Computed values

crystal & space group & system & functional & result & experimental value \\
\hline
Ba2 Mn1 O6 Re1 & R-3m, No. 166 & - & PBE+U & atomic volume 14.8 Å³/atom & - \\
Cu1 F2 H2 Ni1 O2 & Fdd2, No. 43 & - & r2SCAN & formation energy -1.43 eV per atom & - \\
CaBe2Ge2-type UCo$_{2}$P$_{2}$ & - & - & the free ion's multiplets & 300 K effective moment of the f-block ion in the free-ion limit 3.7 Bohr magnetons & - \\
B2 Cr3 Fe1 & Fdd2, No. 43 & - & PBE & bulk modulus K 293 GPa & - \\
Ba1 N2 Ta1 & P4/nmm, No. 129 & - & r2SCAN & formation energy -1.18 eV per atom & - \\
C3 La2 O9 & Amm2, No. 38 & - & PBE & D$_{calc}$ 3.44 g/cm³; energy relative to the most stable decomposition products -81 meV/atom; cohesive energy per atom 6.57 eV per atom & - \\
ordered Cs$_{0.5}$Li$_{0.5}$HgBr$_{3}$ & P1, No. 1 & - & r2SCAN+rVV10 & atomic volume 32.4 Å³/atom & - \\
Cl1 Fe1 H1 O1 & C2/m, No. 12 & - & r2SCAN+rVV10 & D$_{calc}$ 3.44 g/cm³; energy relative to the most stable decomposition products 16 meV/atom; cohesive energy per atom 4.05 eV per atom & - \\
Al5 Ce1 Ni2 & Immm, No. 71 & - & PBE & atomic volume 16.8 Å³/atom & volume 16.70 Å³/atom (diffraction) \\
Cs1 Cu1 Te3 Zn2 & P4$_{2}$/mmc, No. 131 & - & HSE06 & computed smallest direct band-gap energy E$_{g}$,dir 1.36 eV & - \\
Ti3VO8 & C222 & - & r2SCAN & D$_{calc}$ 3.97 g/cm³; energy relative to the most stable decomposition products 34 meV/atom; cohesive energy per atom 6.57 eV per atom; N(E$_{F}$) 0.06 per eV per atom & - \\
KAuF4 & I4/mcm & - & PBE & atomic volume 18.6 Å³/atom & volume 17.01 Å³/atom (diffraction) \\
Ni1 O2 Sr1 & Cmcm, No. 63 & element: Ni & PBEsol+U+V & mean U_LR 10.10 eV; mean linear-response V (metal–ligand) 1.26 eV; d character of the VBM (PBEsol+U+V) 14 % & - \\
Mn3 O8 V3 & C2/m, No. 12 & - & r2SCAN & formation energy -2.37 eV per atom & - \\
F4 Pt1 & Cmce, No. 64 & non-spin-polarized & PBE & atomic volume 14.1 Å³/atom & F4 Pt1 (Fdd2): volume 12.71 Å³/atom (293 K, diffraction) \\
B1 Mg1 Ni1 Rh2 & P4/mbm, No. 127 & - & r2SCAN & D$_{calc}$ 8.24 g/cm³; energy relative to the most stable decomposition products 16 meV/atom; cohesive energy per atom 5.15 eV per atom; N(E$_{F}$) 0.41 per eV per atom & - \\
Cs3 Lu5 Sb6 & F222, No. 22 & - & r2SCAN+rVV10 & net magnetic moment μ 0.00 μ_B/atom & - \\
H6 Mg1 Th2 & I4/mmm, No. 139 & - & r2SCAN+rVV10 & D$_{calc}$ 7.63 g/cm³; energy relative to the most stable decomposition products 61 meV/atom; cohesive energy per atom 3.64 eV per atom; N(E$_{F}$) 0.24 per eV per atom & - \\
As2O5 & C2/c & - & HSE06 & computed smallest direct band-gap energy E$_{g}$,dir 3.89 eV & - \\
Si1 Ta2 Te2 & R3m, No. 160 & - & r2SCAN & D$_{calc}$ 8.62 g/cm³; energy relative to the most stable decomposition products 243 meV/atom; cohesive energy per atom 5.33 eV per atom; N(E$_{F}$) 0.11 per eV per atom & - \\
AgAuF4 & P4/mcc & - & HSE06 & computed smallest direct band-gap energy E$_{g}$,dir 3.16 eV; D$_{calc}$ 6.30 g/cm³; energy relative to the most stable decomposition products 52 meV/atom & - \\
CuFe(CO3)2 & P-1 & - & r2SCAN & atomic volume 9.5 Å³/atom & - \\
Nb4 Ni1 P1 & I422, No. 97 & - & r2SCAN & computed band gap E$_{g}$ 0.00 eV & - \\
As2 O7 Pb2 & C2/m, No. 12 & - & HSE06 & atomic volume 16.8 Å³/atom & - \\
CsInSn2Te6 & P1 & - & r2SCAN & computed smallest direct band-gap energy E$_{g}$,dir 1.47 eV & - \\
Bi3 Ir1 Rh2 Zr3 & Imm2, No. 44 & - & mBJ & computed TB-mBJ direct–fundamental bandgap difference ΔE$_{g}$ 0.04 eV & - \\
Na2Li3(N3)5 & C2/m & - & r2SCAN & computed band gap E$_{g}$ 4.15 eV & - \\
Co1 Si1 Ti1 & P-62m, No. 189 & - & r2SCAN & formation energy -0.74 eV per atom & - \\
Cu1 K1 S4 Y2 & Cmcm, No. 63 & - & r2SCAN & net magnetic moment μ 0.00 μ_B/atom & - \\
Ag1 C2 Li1 & P-6m2, No. 187 & - & QSGW with the vertex & fundamental gap from vertex-corrected quasiparticle self-consistent GW 3.47 eV; minimum vertical gap E$_{g}$,dir at the vertex-corrected QSGW level 4.41 eV & - \\
Mn3 N1 Ni1 & P2$_{1}$/m, No. 11 & - & r2SCAN+rVV10 & net magnetic moment μ 0.00 μ_B/atom & - \\
Mn1 O2 & P2$_{1}$/c, No. 14 & - & r2SCAN & atomic volume 9.1 Å³/atom & Mn1 O2 (P42/mnm): volume 9.24 Å³/atom (diffraction) \\